According to SevenNet-l3i5 (machine-learned potential), PbSrHfTiO$_6$ (#25) has a formation energy of -2.84 eV per atom.

At the MACE-MPA-0+D3(BJ) (machine-learned potential) level, Zn2SO4 (P2/c) (+0.75% biaxial strain in the (001) plane) shows a volume of 14.5 Å³ per atom.

According to PET-OMAD-S (machine-learned potential), ordered Sn$_{0.25}$Ge$_{0.75}$Te (#65) has a volume of 26.9 Å³ per atom.

At the r2SCAN level, A15 Nb$_3$Ga shows an electronic density of states near the Fermi level (within about 0.2 eV) of 1.318 states/eV per atom.

According to LAK, NbTi2C2Si (P-6m2) (remark: doubtful: it includes the strain energy of another functional's geometry) has a formation energy of -0.75 eV per atom.

At the SCAN level, In$_3$GaAl$_3$P$_7$ (#8) (at the lattice parameters of In$_3$GaAl$_3$As$_7$) shows a theoretical direct band gap of 0.895 eV.

According to PBE, ordered Sn$_{1.5}$Ge$_{1.5}$As$_4$ (#146) (uniaxially strained by -3% along [0001], zero transverse strain) has a mean nearest-neighbor separation of 2.535 Å, a shortest Ge–X distance (X in the first shell) of 2.479 Å and a maximum distance from Ge to its first-shell neighbors of 2.537 Å.

According to r2SCAN, WS$_3$ (#191) (remark: doubtful: it includes the strain energy of another functional's geometry) has a formation energy of -0.06 eV per atom.

According to HSE06, a sheet of GeBiSbS4 has a theoretical direct band gap of 0.740 eV.

According to HSE06@PBE, ordered Ge$_{0.5}$Sn$_{2.5}$N$_4$ (#216) has a theoretical direct band gap of 1.456 eV.

At the r2SCAN level, AgCu$_6$In$_5$ (#156) (at p = 8 GPa) shows a theoretical electronic band gap of 0.00 eV.

According to PBEsol, TaSiCSn (P3m1) (at 15 GPa) has a volume strain ε$_V$ of -8.780 %.

At the HSE06@PBE level, Si2GeN4 (P21/m) (+3.6% shear strain between [100] and [010]) shows a theoretical direct band gap of 5.118 eV.

At the PBE level, ScInN2 (Pmm2) (-0.75% biaxial strain in the (001) plane) (remark: doubtful) shows an orientationally averaged effective hole mass (harmonic average) of 0.493 mₑ.

At the r2SCAN level, HfZrTi$_2$N$_4$ (#8) (under uniaxial strain of +1.5% in the [010] direction) shows an electronic density of states near the Fermi level (within about 0.2 eV) of 0.392 states/eV per atom.

According to PBEsol, orthorhombic SrCuO$_2$ (biaxial ε$_∥$ = -1.5%, (001) plane) has a theoretical electronic band gap of 0.00 eV. When SrCuO2 (Cmcm) is measured, the optical gap is 1.42 eV (roughly, for light polarised along the Cu–O chains, at 300 K, by optical absorption and photoreflectance, on a single crystal).

According to MACE-MPA-0 (machine-learned potential), SnPbGe2 (R3m) has a volume of 30.3 Å³ per atom.

According to MS2, FeB-type TiSi (at p = 10 GPa) has an electronic density of states near the Fermi level (within about 0.2 eV) of 0.252 states/eV per atom.

According to HSE06@PBE, AsAlO3 (R3m) (at 1.5 GPa) has a theoretical direct band gap of 5.739 eV.

At the HSE06@PBE level, ordered Cd$_{0.5}$Hg$_{0.5}$S (#156) (biaxial ε$_∥$ = +2.4%, (10$\bar{1}$0) plane) shows a theoretical electronic band gap of 0.98 eV.

At the LDA (VWN) level, Pt$_4$BC (#139) shows an electronic density of states near the Fermi level (within about 0.2 eV) of 0.314 states/eV per atom.

At the LDA level, a freestanding sheet of ZnSiSe$_3$ (remark: doubtful) shows a workfunction of 5.15 eV.

At the SCAN level, NiPdSi (#216) shows an electronic density of states near the Fermi level (within about 0.2 eV) of 0.630 states/eV per atom and a mean magnitude of the group velocity on the Fermi surface of 4.800 10⁵ m/s.

According to PBEsol, TiAl (#187) has a formation energy of -0.26 eV per atom. In the lab, TiAl (P4/mmm) shows a formation enthalpy of -75.32 kJ/mol.

According to PBEsol, GaSc$_6$InN$_8$ (#12) has a formation energy of -1.53 eV per atom.

According to PET-MAD-S 1.6 (machine-learned potential), W$_3$SeO$_{12}$ (#25) (remark: without LO-TO splitting) has a highest optical phonon frequency at Γ of 1038 cm^-1.

At the r2SCAN level, Ba$_2$SrTi$_3$O$_9$ (#8) (biaxial ε$_∥$ = +1%, (001) plane) (remark: doubtful) shows an orientationally averaged effective hole mass (harmonic average) of 1.288 mₑ.

According to PBEsol, Mn$_3$Ge (#221) (remark: doubtful) has a magnetic moment of 1.25 Bohr magnetons per atom. When Mn3Ge (D0_22, I4/mmm) is measured, the saturation moment per atom is 0.23 μB (298 K, composition Mn3.4Ge).

At the r2SCAN+rVV10 level, AuIn (#166) (remark: doubtful: it relaxed to a cell whose proportions differ from the given one's by over 8%) shows a volume of 22.2 Å³ per atom.

According to PBEsol, KLuS$_2$ (#166) (biaxial ε$_∥$ = -1.5%, (10$\bar{1}$0) plane) (remark: without LO-TO splitting) has a highest optical phonon frequency at Γ of 286 cm^-1. As measured, unstrained KLuS2 (R-3m) has a highest zone-centre phonon of 287 cm⁻¹ (single crystal, 300 K, Raman).

According to PBEsol, a freestanding sheet of GeSb$_2$Te$_4$ has an ionization potential (IP) of 4.83 eV.

According to r2SCAN+rVV10, HfGeTi$_2$O$_8$ (#25) has a theoretical direct band gap of 2.816 eV.